Calculated properties

WMo2S6 (Cm) by PBE+D3(BJ) -> V/N 17.2 Å³ per atom
Co2Fe2Mn (Imm2, No. 44) by PBEsol (remark: doubtful) -> V/N 10.2 Å³ per atom
Sn4Mn6YGe2 (P6/mmm, No. 191) by PBE -> V/N 16.6 Å³ per atom
half-Heusler ZnLiP by LDA -> V/N 14.7 Å³ per atom; vs observed: volume 16.08 Å³/atom (diffraction)
CrWSi4 (Cmmm, No. 65) by PBE -> V/N 12.9 Å³ per atom
AgBaAs (P63/mmc, No. 194) by PBEsol -> V/N 26.7 Å³ per atom; vs observed: volume 27.32 Å³/atom (diffraction)
galena (PbS) by PBE -> V/N 27.2 Å³ per atom; vs observed: volume 25.98 Å³/atom (200 K, diffraction)
ordered K5AuAs0.5P1.5 (P3m1, No. 156) by PET-OMAD-S (machine-learned potential) -> V/N 32.1 Å³ per atom
ordered Zn0.125Cd0.875S0.25Se0.25Te0.5 (Pm, No. 6) by PET-OMat-S (machine-learned potential) -> V/N 31.2 Å³ per atom
ordered CuIn0.5Ga0.5O2 (P-3m1, No. 164) by MACE-MPA-0 (machine-learned potential) -> V/N 12.9 Å³ per atom
RuCu (P4/mmm, No. 123) by PET-OMat-S (machine-learned potential) -> V/N 13.0 Å³ per atom
ZrTiH2 (Pm) by vdW-DF-cx -> V/N 11.3 Å³ per atom